Simulation summary

Crystal & Space group & Case & experimental value & Functional & Remark & Result \\
\hline
MgO & Fm-3m & +2.25% uniaxial strain along [111], other dimensions held & - & rSCAN & - & E_strained − E_unstrained 5.220 meV atom⁻¹; uniaxial normal stress (compression negative) 8.197 GPa \\
tetragonal ZnCu₂Cl₄ & I4̄2m & - & - & r²SCAN & - & hole conductivity effective mass (directional harmonic mean) 1.970 mₑ \\
tetragonal BeCd₄SeTe₄ & I4̄m2 & - & - & PET-OMAD-S (machine-learned potential) & without LO-TO splitting & maximum zone-center phonon frequency (no LO-TO splitting) 434 cm⁻¹ \\
tetragonal NiRh₂LiC & P4/mmm & - & - & MACE-MPA-0 (machine-learned potential) & - & bulk modulus B 153 GPa \\
Zn5STe4 & I-4 & - & - & GGA-PBEsol & - & bulk modulus B 55 GPa \\
trigonal Mg₂Ag₂Sr₃P₄ & P3̄m1 & - & - & r²SCAN & - & minimum optical phonon frequency ω_min at the Γ point (imaginary modes negative) 56.93 cm⁻¹ \\
hexagonal W₂TiN₃ & P6₃mc & - & - & r²SCAN & - & formation energy -0.61 eV/atom \\
rock-salt ZrN & Fm-3m & -1.6% biaxial strain in the (110) plane & unstrained ZrN (Fm-3m): electron–phonon coupling constant 0.6266 (by McMillan's formula) & r²SCAN & - & λ_e-ph 0.806; average distance an electron travels between collisions at room temperature 5.177 nm \\
tetragonal Ga₂CdSiAs₄ & I4̄2m & - & - & LDA & without LO-TO splitting & maximum zone-center phonon frequency (no LO-TO splitting) 391 cm⁻¹ \\
monoclinic Zn₂PbCs₂O₄ & C2/m & - & - & GGA-PBEsol & - & hole conductivity effective mass (directional harmonic mean) 2.230 mₑ \\
monoclinic Ti₂Lu₂O₇ & C2/m & -3% uniaxial strain along [001] & - & HSE & - & computed minimum direct band gap 5.736 eV; E_strained − E_unstrained 5.107 meV atom⁻¹; uniaxial normal stress (compression negative) -3.741 GPa \\
trigonal Zn₃CdSe₃Te & P3m1 & - & - & Stillinger-Weber (force field) & - & bulk modulus B 67 GPa \\
hexagonal Ta₃Te₄ & P6₃/m & - & - & GGA-PBEsol & - & bulk modulus B 72 GPa \\
Y6N3S2O & C2/m & on the lattice of Sc6N3S2O & - & GGA-PBEsol & - & density of states N(E) averaged over approximately E_F ± 0.4 eV 0.218 states/eV per atom \\
cubic AlGaCuRu & F4̄3m & - & - & r2SCAN+D3(BJ)-ATM & - & formation energy -0.31 eV/atom \\
gamma-Mg₂GeO₄ & - & -3% uniaxial strain along [001] & - & r²SCAN & - & minimum optical phonon frequency ω_min at the Γ point (imaginary modes negative) 201.1 cm⁻¹ \\